DFT results

Sn$_2$SbIn (Fm$\bar{3}$m)
functional: PET-OMAD-S (machine-learned potential)
lowest zone-center optical phonon frequency (negative if imaginary): 74.25 1/cm

cubic K$_2$SiF$_6$ (Fm$\bar{3}$m), -1.6% axial strain in the [001] direction
functional: PBE+D3
average volume per atom: 14.9 A^3/atom
experiment: unstrained K2SiF6 (Fm-3m): volume = 14.99 Å³/atom (diffraction)

ZrHf$_2$S$_2$Se$_4$ (Cm)
functional: PBE0@PBE
calculated E$_{gap}$: 2.04 eV

PdCoFe$_2$ (Amm2)
functional: GGA-PBE
average volume per atom: 12.7 A^3/atom